Computed values

Task: estimate the optB88-vdW result for WP (P6_3/mmc) (initial structure: wurtzite).
Answer: average volume per atom 18.1 Å^3/atom
In the lab, WP (Pnma) shows a volume of 14.39 Å³/atom (diffraction).

Task: estimate the LDA result for CoAl4 (R-3m).
Answer: average volume per atom 14.2 Å^3/atom

Q: What does r2SCAN give for RhAg3Zn4 (P4/mmm)?
A: The average volume per atom is 14.9 Å^3/atom.

Q: What does HISS give for B2 MnPd (Pm-3m) (remark: not the ground state)?
A: The average volume per atom is 15.8 Å^3/atom.
In the lab, MnPd (Pm-3m) shows a volume of 15.63 Å³/atom (diffraction).

Task: estimate the SCAN+rVV10 result for Mg2BiSbO6 (R-3).
Answer: average volume per atom 12.5 Å^3/atom

Q: What does r2SCAN give for MgWRu2 (P4/mmm)?
A: The average volume per atom is 14.9 Å^3/atom.

Task: estimate the PBEsol result for o-MAX TiMo2AlC2.
Answer: average volume per atom 11.9 Å^3/atom

Q: What does PBEsol give for MgTa2O5 (Cmcm)?
A: The average volume per atom is 14.1 Å^3/atom.

Task: estimate the r2SCAN result for Ca2Rh3Ni (R-3m) (-2% uniaxial strain along [1-100]).
Answer: average volume per atom 16.8 Å^3/atom

Task: estimate the MACE-MPA-0 (machine-learned potential) result for Sc3TiIr4 (P4/mmm) (remark: doubtful: it relaxed to a cell whose proportions differ from the given one's by over 8%).
Answer: average volume per atom 16.4 Å^3/atom

Task: estimate the r2SCAN result for LaNbS4 (I4_1/a).
Answer: average volume per atom 25.1 Å^3/atom

Q: What does PBEsol give for ZrAsP (P4/nmm)?
A: The average volume per atom is 17.3 Å^3/atom.

Task: estimate the PBEsol result for Sc2AsPSe6Te2 (P1).
Answer: average volume per atom 27.0 Å^3/atom

Task: estimate the r2SCAN+D3(BJ) result for SeS3 (P1).
Answer: average volume per atom 26.1 Å^3/atom

Task: estimate the LDA result for CaBrF (F-43m).
Answer: average volume per atom 20.8 Å^3/atom

Q: What does LDA give for IrNi (P4/mmm)?
A: The average volume per atom is 12.0 Å^3/atom.